[LAK] beta-NaFeO2-type lithium gallium diselenide, structure relaxed at the r²SCAN level: calculated band gap = 3.1 eV; vs experiment: band gap = 3.57 eV
[an optimally tuned hybrid] B6P (boron subphosphide) (R-3m), structure relaxed at the r²SCAN level: calculated band gap = 3.5 eV; vs experiment: band gap = 3.3 eV (boron carbide type, 300 K, indirect, E perpendicular to c, optical absorption)
[HSE06+D3] half-Heusler titanium cobalt antimonide (F-43m): calculated band gap = 1.5 eV
[r²SCAN] Na2B8O13 (sodium octaborate) (P2_1/c): calculated band gap = 6.2 eV
[HLE17] Ba5Nb4O15 (P-3m1), on the r2SCAN structure: calculated band gap = 3.0 eV; vs experiment: band gap = 3.59 eV (powder, UV-vis diffuse reflectance)
[r2SCAN with spin-orbit coupling] Ga2GeS6Sn (Fdd2), at the r2SCAN+rVV10 geometry: calculated band gap = 1.5 eV
[r2SCANh] orthorhombic lithium gallium disulfide, structure relaxed at the r²SCAN level: calculated band gap = 4.3 eV; vs experiment: band gap = 4.15 eV (orthorhombic Pna21, single crystal, optical absorption)
[HSE06 with spin-orbit coupling] BaHgSe2 (Pmc2_1), at the r2SCAN+rVV10 geometry: calculated band gap = 1.5 eV; vs experiment: band gap = 1.56 eV (optical diffuse reflectance spectroscopy)
[CAM-B3LYP] Ba3Tb2P4S16 (Pbcn), on the r2SCAN structure (remark: 4f levels left out): calculated band gap = 6.3 eV
[evGW0] rhombohedral CsGeBr3 (R3m), on the r2SCAN+rVV10 structure: calculated band gap = 2.3 eV
[vdW-DF2] tetragonal thallium monoselenide: calculated band gap = 0.2 eV; vs experiment: band gap = 0.75 eV (tetragonal)
[PBEsol-1/2] CsYZnSe3 (Cmcm), on the r2SCAN+rVV10 structure: calculated band gap = 3.5 eV; vs experiment: band gap = 2.41 eV (orthorhombic, single crystal, (010) face)
[B3LYP] AgNbO3 (silver metaniobate) (Pbcm), structure relaxed at the r²SCAN level: calculated band gap = 3.5 eV; vs experiment: band gap = 2.8 eV (polycrystal, UV-vis absorption)
[DD-r2SCANH with spin-orbit coupling] 2H-SnS2 (P-3m1), on the r2SCAN+rVV10 structure: calculated band gap = 2.6 eV; vs experiment: band gap = 2.2 eV (2H, indirect)
[B3LYP] antifluorite dilithium sulfide (Fm-3m): calculated band gap = 4.9 eV
[vdW-DF2] In(OH)3 (R-3): calculated band gap = 2.5 eV; vs experiment: In(OH)3 (cubic, Im-3): band gap = 4.99 eV (powder, UV-vis diffuse reflectance)